AlBPN (space group I212121) was studied in r2SCAN+D3(BJ), where its energy of mixing from AlBN2 and AlBP2 in the P-4m2 structure equals 222.6 meV/atom.

Within PBE+D3(BJ), an isolated sheet of NbSSe (space group P-3m1, #164) (1 layer) (remark: doubtful) is found to have a work function of 5.84 eV.

Within GGA-PBEsol, PdPt3Se8 (space group R-3, #148) is found to have a density of states within about 0.4 eV of the Fermi level of 0.585 states/eV per atom and an energy of mixing from PdSe2 and PtSe2 in the Pa-3 structure of -0.687 meV/atom.

Neutral In_Ga in ordered In0.5Ga0.25Al0.25N (space group Pm, #6) (32-atom cell, from the pure elements) was studied in GGA-PBE, where its defect formation energy equals 1.33 eV.

The (11-20) facet of CoNiCu (space group P3m1, #156) (6.2 Å film) was studied in GGA-PBE, where its density of states within about 0.2 eV of the Fermi level equals 1.108 states/eV per atom, its spin polarisation near the Fermi level equals -69.02 % and its largest spin moment on one atom equals 1.928 μB.

Experimentally, Bi2Te3 (R-3m) has a C11 of 68.47 GPa (single crystal, 300 K), a C12 of 21.77 GPa (single crystal, 300 K), a C13 of 27.04 GPa (single crystal, 300 K, sound velocity), a C33 of 47.68 GPa (single crystal, 300 K) and a C44 of 27.38 GPa (single crystal, 300 K, sound velocity). Bi2Te3 (bismuth telluride) (space group R-3m, #166) was studied in GFN1-xTB (tight binding), where its elastic constant C11 equals 65.31 GPa, its elastic constant C12 equals 36.16 GPa, its elastic constant C13 equals 38.23 GPa, its elastic constant C33 equals 48.22 GPa and its elastic constant C44 equals -4.49 GPa.

Within optB88-vdW, an isolated sheet of 1T-SnSSe (4 layers) (remark: doubtful) is found to have an ionization energy of 6.58 eV.

The (0001) surface of hcp Co (space group P63/mmc) (6.0 Å film) was studied in GGA-PBE, where its density of states within about 0.2 eV of the Fermi level equals 1.194 states/eV per atom, its spin polarisation near the Fermi level equals -75.95 % and its largest spin moment on one atom equals 1.824 μB.

Within r2SCAN+D4, Bi4Sb2Te9 (space group Cm, #8) (remark: doubtful: it includes the strain energy of another functional's geometry) is found to have an energy of formation of -0.21 eV/atom.

Within GGA-PBEsol, the (110) facet of FeCo4 (space group I4/mmm, #139) (3.5 Å film) is found to have a density of states within about 0.2 eV of the Fermi level of 1.290 states/eV per atom, a spin polarisation near the Fermi level of -73.21 % and a largest spin moment on one atom of 2.847 μB.

Measurements on bulk PbSe0.5Te0.5 (alloy, Fm-3m) find a band gap of 0.3 eV (300 K, optical gap). The (11-20) facet of ordered PbSe0.5Te0.5 (space group R-3m, #166) (8.9 Å film) was studied in HSE06 hybrid DFT, where its theoretical band gap equals 1.44 eV.

Within GGA-PBEsol, Mg_Cu in CuAlSiSe4 (space group C2, #5) (1 in 6) (remark: doubtful: it includes the strain energy of another functional's geometry) is found to have a substitution energy of -2.09 eV.